DFT results

Zn2MgCl6 in C2/m, monoclinic, -1.5% biaxial strain parallel to (001) | r²SCAN | theoretical lowest direct bandgap: 5.245 eV
PtFeHf2Sb2 in I-42d, tetragonal, +2.4% biaxial strain parallel to (001) | HSE06 | theoretical lowest direct bandgap: 1.507 eV | directional harmonic mean hole mass ⟨1/mh*⟩⁻¹: 0.340 m₀ | energy difference ΔE with respect to the unstrained lattice: 20.17 meV atom⁻¹ | avg. in-plane stress (+ = tension): 6.620 GPa
C4H4I2HgN2 in C2/c, monoclinic, in the C4H4Br2HgN2 lattice | MS-PBEl | theoretical lowest direct bandgap: 1.496 eV
C8H26Al2N4 in P-1, triclinic, -1% biaxial strain parallel to (001) | r2SCAN+D3(BJ)-ATM | theoretical lowest direct bandgap: 4.218 eV
CdSnSSe in P2/m, monoclinic | r²SCAN | theoretical lowest direct bandgap: 0.359 eV
Hg2CdS2Se in R3m, rhombohedral, -2.25% (0001) biaxial strain, out-of-plane dimension fixed | HSE06 | theoretical lowest direct bandgap: 0.693 eV | energy difference ΔE with respect to the unstrained lattice: 11.79 meV atom⁻¹ | avg. in-plane stress (+ = tension): -3.100 GPa
SnGe5SeTe5 in Cm, monoclinic, uniaxial strain ε = +1.5% along [001] | HSE06 | theoretical lowest direct bandgap: 0.934 eV
SnCd2Cu4SiS2Se6 in Cm, monoclinic, uniaxial strain ε = +3% along [001] | rev-vdW-DF2 (remark: doubtful: the gap is so narrow that the bands may be crossed or inverted) | theoretical lowest direct bandgap: 0.057 eV
N-Nb2O5 in C2/m | HSE06 | theoretical lowest direct bandgap: 3.611 eV [observed: Nb2O5 (orthorhombic, Pbam): band gap = 3.5 eV]
C4H10N2O4 in P2_1/c, monoclinic | r²SCAN | theoretical lowest direct bandgap: 3.333 eV
C2I4O2Pt2 in C2/c, monoclinic | HSE06+D3(BJ) | theoretical lowest direct bandgap: 2.643 eV
CdPb3Se2Te2 in R-3m, rhombohedral, -1.5% biaxial strain parallel to (11-20) | HSE06 | theoretical lowest direct bandgap: 1.188 eV
Bi2O2Se (bismuth oxyselenide) in I4/mmm, tetragonal | HISS+SOC | theoretical lowest direct bandgap: 1.764 eV | directional harmonic mean hole mass ⟨1/mh*⟩⁻¹: 0.449 m₀ [observed: hole mass = 0.3 m_e (single crystal, transverse, ARPES)]
Ti3Si4C7 in R3m, rhombohedral | HSE06 | theoretical lowest direct bandgap: 1.974 eV
BiMgKI6 in P312, trigonal, +1.5% (0001) biaxial strain, out-of-plane dimension fixed | TASK | theoretical lowest direct bandgap: 3.880 eV
C14H16Cl2N2O6 in P-1, triclinic, P = 4 GPa | B1WC | theoretical lowest direct bandgap: 2.458 eV
LaBaNaBr6 in P3, trigonal, -0.5% biaxial strain parallel to (0001) | HSE06 | theoretical lowest direct bandgap: 5.212 eV | energy difference ΔE with respect to the unstrained lattice: 0.188 meV atom⁻¹ | avg. in-plane stress (+ = tension): -0.185 GPa
NaCl-type radium oxide | HSEsol | theoretical lowest direct bandgap: 2.872 eV | Voigt–Reuss–Hill shear modulus: 34.35 GPa | Young's modulus E in the Hill approximation: 89.39 GPa | elastic stiffness constant C11: 128.1 GPa | elastic stiffness constant C12: 48.23 GPa | elastic stiffness constant C44: 31.06 GPa
BaYLiSe3 in P21/m | B1WC | theoretical lowest direct bandgap: 2.315 eV
rhombohedral tungsten disulfide, shear strain of +4.5% between the [1-100] and [11-20] directions | r2SCAN+D3(BJ) | theoretical lowest direct bandgap: 1.954 eV [observed: unstrained WS2 (3R, R3m): smallest direct gap = 2.06 eV (77 K, A exciton transition energy, exciton binding not added)]
Li2Na2KRb3Te4 in Fmm2, orthorhombic | HSE06 | theoretical lowest direct bandgap: 2.949 eV
GaAl3P4S12Se4 in P1, triclinic, +0.5% biaxial strain parallel to (001) | PBEsol | theoretical lowest direct bandgap: 1.948 eV
PtSnTiS6 in P3m1, trigonal, -0.8% biaxial strain parallel to (0001) | rev-vdW-DF2 | theoretical lowest direct bandgap: 0.433 eV
SO2 in Aea2, +1.6% uniaxial strain along [100] | HSE06+D3 | theoretical lowest direct bandgap: 5.187 eV | median photon energy of the optical transitions: 11.69 eV